compound	symmetry	system	expt.	functional	remark	top optical phonon [cm⁻¹]
NiAg3	P4/mmm	-	-	PET-OMat-S (machine-learned potential)	without LO-TO splitting	204
CoTiNiAl	Pmmm, no. 47	-	-	DFT-PBEsol	without LO-TO splitting	359
BaSrGe2O6	P4/mmm, no. 123	-	-	MACE-MPA-0 (machine-learned potential)	without LO-TO splitting	617
antifluorite K2O	Fm-3m	+0.8% uniaxial strain along [111]	-	DFT-PBEsol	without LO-TO splitting	208
fluorite-type Al2Cu	-	-2% (001) biaxial strain	-	PET-OMAD-S (machine-learned potential)	without LO-TO splitting	311
half-Heusler ScAuSn	F-43m	+3% uniaxial strain along [001], other dimensions held	-	RPBE	without LO-TO splitting	181
tantalum pentoxide (Ta2O5)	Cmmm, no. 65	+3% strain applied along the [100] axis	-	RPBE	without LO-TO splitting	818
RhCu5Al2	R-3m	-	-	PET-OMAD-S (machine-learned potential)	without LO-TO splitting	306
Zr2Ti2CN3	R-3m	-	-	MACE-MPA-0 (machine-learned potential)	without LO-TO splitting	581
CuC2N2Te2	C2/m, no. 12	-	-	DFT (LDA)	without LO-TO splitting	2148
Ni3Au3Sn2	Pmm2, no. 25	-	-	PET-OMat-S (machine-learned potential)	without LO-TO splitting	198
strontium stannate (SrSnO3)	Imma, no. 74	-3% (001) biaxial strain	-	rigid-ion Morse (force field)	without LO-TO splitting	906
antifluorite lithium oxide	-	+3.6% equibiaxial strain in (110), other strain components zero	unstrained Li2O (antifluorite, Fm-3m): highest zone-centre phonon 520 cm⁻¹ (powder, Raman spectroscopy)	PET-MAD-S 1.6 (machine-learned potential)	without LO-TO splitting	536
Cs2ClBr	P4/mmm, no. 123	+2.4% (001) biaxial strain	-	DFT (LDA)	without LO-TO splitting	130
rhombohedral antimony triiodide	R-3, no. 148	external pressure of 2 GPa	SbI3 (R-3) at ambient pressure: highest zone-centre phonon 177 cm⁻¹ (powder, Au mode, dispersed in Nujol, infrared absorption)	PBE+D3(BJ)	without LO-TO splitting	173
CaSc2ZrO6	P4/mmm, no. 123	-	-	SevenNet-0+D3(BJ) (machine-learned potential)	without LO-TO splitting	810
SrTiO2Se	Pmm2, no. 25	-	-	DFT-r2SCAN	without LO-TO splitting	787
SiO2	P6222	+3% biaxial strain in the (10-10) plane	unstrained SiO2 (P42/mnm): highest zone-centre phonon 966.2 cm⁻¹ (Raman)	Vashishta (force field)	without LO-TO splitting	560
anti-CdCl2-type cesium oxide	-	+1.2% (0001) biaxial strain	-	r2SCAN+D3(BJ)	without LO-TO splitting	272
wurtzite zinc selenide	P63mc, no. 186	-	ZnSe (zinc blende, F-43m): highest zone-centre phonon 205 cm⁻¹ (powder, 300 K, Raman scattering)	Stillinger-Weber (force field)	without LO-TO splitting	338
Cd2Hg2S3Se	P3m1, no. 156	+1% (10-10) biaxial strain	-	DFT-PBE	without LO-TO splitting	266
MgZnO2	P3m1, no. 156	-	-	r2SCAN+rVV10	without LO-TO splitting	548
BaLiAgGeSe4	I-4, no. 82	+2% strain applied along the [001] axis	-	DFT-PBEsol	without LO-TO splitting	323
beta-beryllium oxide	-	+1% (001) biaxial strain	unstrained BeO (bromellite, P63mc): highest zone-centre phonon 1097 cm⁻¹ (Raman)	DFT-PBE	without LO-TO splitting	950